First-principles data

1. purple plague (AuAl2), [111] axis strained uniaxially by -0.5%: DFT-PBEsol volume 18.0 Å³ per atom; vs experimental value: unstrained AuAl2 (Fm-3m): volume = 18.00 Å³/atom (diffraction)